Computed values

Cu3AsSe4 (space group I-42m) by DFT (LDA) -> volume 21 Å³/atom
SnHfO3 (space group R3m), started as R3c by MACE-MPA-0 (machine-learned potential) -> volume 15 Å³/atom
MgIr3 (space group Imm2), (001) biaxial strain, ε = -0.75% by vdW-DF-cx -> volume 14 Å³/atom
Al2Te2BrI (space group Cm) by optPBE-vdW -> volume 37 Å³/atom
RbNa2AgSO (space group Pmn21) by DFT-PBEsol -> volume 24 Å³/atom
Ti6PtTe2 (space group P-62m) by SCAN -> volume 18 Å³/atom
CaRuZn2 (space group P4/mmm) by DFT-PBEsol -> volume 17 Å³/atom
ZnSe (zinc selenide) (space group R3m) by DFT-r2SCAN -> volume 23 Å³/atom [expt.: ZnSe (F-43m): volume 22.76 Å³/atom (diffraction)]